Calculations on ZnGaInO4 (space group R3m, no. 160) with PET-OMat-S (machine-learned potential) yield a volume of 12 Å³ per atom.
Calculations on NbW2Mo2 (space group Fmm2) with PET-OMat-S (machine-learned potential) yield a volume of 16 Å³ per atom.
Calculations on Ir2PdNiSiGe3 (space group Pm) with LDA yield a volume of 14 Å³ per atom.
With PBE, we obtain for CuAu2 (space group P-3m1, no. 164) a volume of 16 Å³ per atom.
Calculations on zinc-blende CdSe with BLYP yield a volume of 31 Å³ per atom. Measurements on CdSe (P63mc) find a volume of 28.05 Å³/atom (diffraction).
Calculations on Ru2CuAl6 (space group C2/m) with PET-MAD-S 1.6 (machine-learned potential) yield a volume of 14 Å³ per atom.
Calculations on Zn2SrPSb (space group P3m1, no. 156) with PET-OMAD-S (machine-learned potential) yield a volume of 23 Å³ per atom.
Calculations on NbGaS2Se2 (space group Pm, no. 6) with PBE+D3(BJ) yield a volume of 21 Å³ per atom.
With EAM (force field), we obtain for Ni4PtFe5 (space group Pmmm, no. 47) a volume of 12 Å³ per atom.
With SevenNet-0 (machine-learned potential), we obtain for B20 NiSi a volume of 11 Å³ per atom. In the lab, NiSi (Pnma) shows a volume of 12.09 Å³/atom (diffraction).
Calculations on ZnPtZr2 (space group P4mm, no. 99) with PBEsol yield a volume of 18 Å³ per atom.
Calculations on MoPt2-type Ni2V with LDA yield a volume of 11 Å³ per atom. When it is measured, the volume is 11.57 Å³/atom (diffraction).
Calculations on Cd3STe2 (space group P31m, no. 157) with r2SCAN yield a volume of 32 Å³ per atom.
With EAM (force field), we obtain for Ni2Fe3 (space group C2/m, no. 12) a volume of 11 Å³ per atom.
Calculations on Sn2GeSiO8 (space group P-1, no. 2) with WC yield a volume of 11 Å³ per atom.
Calculations on Mn6NdSiGe5 (space group P-6m2, no. 187) with PBE yield a volume of 15 Å³ per atom.